Calculated properties

| Formula | Space group | System | Method | Result | expt. |
|---|---|---|---|---|---|
| LaAuSb | P63/mmc | - | r²SCAN+rVV10 | magnetization M 0.00 μB/atom | - |
| PbReO3 | Imma | - | DFT (r2SCAN) | ΔE_f -1.38 eV atom⁻¹ | - |
| WMn2B2 | P42/mnm | double counting: fixed, kelvin: 600 | PBEsol+DMFT at 600 K with a fixed double counting, paramagnetic | E_g (DMFT, paramagnetic) 0.0 eV; mass renormalisation factor within DMFT 3.0; electronic specific heat coefficient γ per formula unit from dynamical mean-field theory 44.5 mJ/(mol K²); largest long-time local moment (z component, paramagnetic DMFT) 1.4 μ_B; largest DMFT instantaneous local moment m_inst along the spin quantisation axis 2.37 μ_B | - |
| SrBiSe2F | P4/nmm | - | r²SCAN+rVV10 | volume 24.9 Å³/atom | - |
| Lu2Sc2N2S3 | C2/m | - | hybrid DFT (HSE06) | calculated bandgap energy 2.50 eV | - |
| matlockite-type lead bromofluoride | - | - | r²SCAN+rVV10 | magnetization M 0.00 μB/atom | - |
| NaRe3O2N4 | C2/c | without spin polarization | DFT (r2SCAN) | ΔE_f -0.68 eV atom⁻¹ | - |
| Ba2TaO3N | Immm | - | DD-r²SCANH with spin-orbit coupling | minimum direct energy gap less the fundamental gap with the dielectric-dependent hybrid DD-r²SCANH 0.00 eV | - |
| PbGeTeO6 | P312 | - | r²SCANh | magnetization M 0.00 μB/atom | - |
| Ru2NbAl | Fm-3m | - | DFT (r2SCAN) | volume 14.6 Å³/atom | volume = 14.43 Å³/atom (diffraction) |
| Mg2PbP2 | P-3m1 | - | r²SCAN+rVV10 | volume 22.5 Å³/atom | - |
| Cs3TaS4 | Cmc21 | - | DFT (PBE) | ΔE_f -1.31 eV atom⁻¹ | - |
| LiVCl3 | P6322 | - | PBE+U | calculated min. direct gap 3.25 eV | - |
| Cu3Mn4ZrO12 | Im-3 | - | DFT (r2SCAN) | maximum atomic magnetic moment μ_max 2.90 μ_B; net magnetization 0.68 T; absolute DOS spin polarization at E_F 100 %; lowest energy among non-FM spin configurations, referenced to FM 48 meV per magnetic atom | - |
| MnFe2Sb3O12 | I41md | - | r²SCAN+U | maximum atomic magnetic moment μ_max 3.99 μ_B; net magnetization 0.23 T; lowest energy among non-FM spin configurations, referenced to FM -62 meV per magnetic atom | - |
| CuMnO(PO4) | C2/c | - | r²SCANh | calculated bandgap energy 1.51 eV | - |
| disodium selenide | P4/nmm | - | hybrid DFT (HSE06) | calculated min. direct gap 2.64 eV | - |
| Sr2NiPoO6 | I4/m | - | r²SCAN+U | calculated min. direct gap 0.65 eV | - |
| CsAuS3 | P21/m | - | hybrid DFT (HSE06) | calculated bandgap energy 2.29 eV | - |
| FeOF | Pmn21 | - | DFT (PBE) | ΔE_f -1.52 eV atom⁻¹ | - |
| KBiTe2 | R-3m | - | r²SCAN+rVV10 | shear modulus 18 GPa; modulus of elasticity in tension 44 GPa | - |
| Pb3Eu2Te5 | I4/mmm | - | r²SCAN+U, with Eu²⁺ and U = 5 eV | position of the lowest unoccupied 4f level (r2SCAN+U) 9.5 eV; uppermost filled 4f level position calculated with r2SCAN + Hubbard U -0.8 eV | - |
| Tl4BaTe3 | P4/ncc | - | hybrid DFT (HSE06) | calculated min. direct gap 1.08 eV | - |
| anti-bixbyite trimagnesium diphosphide | - | - | diffusion Monte Carlo on cohesion (with LDA's fixed nodes, against r²SCAN) | DMC correction to E_coh -0.09 eV atom⁻¹ | - |